Calculated properties

Crystal  Space group  Case  Functional  Calculated lowest direct band-gap energy E_dir [eV]  expt.
In3AlO6  R3  -3.6% biaxial strain in the (0001) plane, other dimensions held  HSE06@PBE  3.968  -
ordered Sn0.125Si0.875C  P3m1  (0001)-plane biaxial strain: +1.6%, cell clamped out of plane  GLLB-SC  3.494  -
silicon dioxide  P6222  (10-10)-plane biaxial strain: +3%, cell clamped out of plane  HSE06@PBE  7.285  unstrained SiO2 (P42/mnm): optical gap = 8.75 eV (single crystal, 290 K, optical absorption threshold)
cubic PbZrO3  Pm-3m  started as Pm-3m  HSE06@PBE  3.496  -
zinc-blende ZnS  -  ε = +2% along [111], all other strain components zero  GW (G0W0@PBE)  3.201  unstrained ZnS (β, F-43m): band gap = 3.6 eV (0 K)
Sc2GaN3  P-3m1  on the lattice of Sc2AlN3  DFT-LDA  1.801  -
2H-WSe2  P63/mmc  -0.75% biaxial strain in the (0001) plane  GW (G0W0@PBE)  2.064  unstrained WSe2 (2H, P63/mmc): smallest direct gap = 1.78 eV (single crystal, 117 K, A exciton series limit, n = 2 to 5, thickness above 200 nm, exciton absorption series)
FeRuS4  P2/m  biaxially strained by +1.5% in the (010) plane  GW (G0W0@PBEsol)  1.010  -
HfO4Sn  Cmmm  uniaxial strain ε = -1% along [010]  HSE06@PBE  3.935  -
half-Heusler AsCoZr  -  -  GGA-PBE  1.948  -
CaCdO2  P4/mmm  -  GGA-PBEsol  1.223  Cd0.5Ca0.5O (alloy, Fm-3m): optical gap = 2.83 eV
AsBiF12Li2  P-1  uniaxial strain ε = -0.5% along [001]  HSE06@PBE  4.925  -